Within r²SCAN+SOC, cubic Au$_3$In (Pm$\bar{3}$m) is found to have an atomic volume of 18.2 Å^3/atom. As measured, Au3In (Pmmn) has a volume of 17.98 Å³/atom (diffraction).